According to MACE-MPA-0 (machine-learned potential), PbZnSTe (R3m) (remark: without LO-TO splitting) has a highest phonon wavenumber at q = 0 (without LO–TO splitting) of 210 cm-1.
At the WC level, BaSrTi₂O₆ (BST50) (Fm3̄m) shows a formation energy from the elements of -3.38 eV/atom.
At the GW (G0W0@PBE) level, cubic perovskite lanthanum aluminate (uniaxial [001] strain of -2%) shows a calculated VBM–CBM gap of 4.39 eV. In the lab, unstrained LaAlO3 (perovskite, R-3c) shows a band gap of 5.6 eV.
At the PBEsol level, Ta₃VO₁₀ (Pm) shows an average distance from the V site to its 6 nearest neighbors of 1.930 Å.
According to GFN1-xTB (tight binding), Al5P4Sb (Imm2) has a Hill-averaged shear modulus G_H of 34.08 GPa, an E_Hill of 88.18 GPa, a ν (Hill average) of 0.294, an estimated Vickers hardness (empirical correlation) of 5.146 GPa, a polycrystalline longitudinal elastic wave velocity v_l of 6.366 km/s and a polycrystalline transverse sound velocity of 3.441 km/s.
According to PBEsol, ZnIn₂O₄ (zinc indate) (Pnma) (uniaxial [100] strain of -1.2%) has a mean atomic volume of 12.9 Å^3/atom.
At the PBE+U level, Sr₂NiTeO₆ (I4/m) shows a mean atomic volume of 12.8 Å^3/atom. Experimentally, Sr2NiTeO6 (C2/m) has a volume of 12.33 Å³/atom (diffraction).
At the PBE level, Fe₃Ni₄ (C2/m) ((100) plane strained biaxially by -3%) shows a cell parameter a of 11.18 Å, a b lattice parameter of 2.451 Å, a c of 6.001 Å, a mass per unit volume of 8.717 g/cm3, an average nearest-neighbor distance ⟨d_NN⟩ of 2.445 Å and a shortest Fe nearest-neighbour distance of 2.442 Å.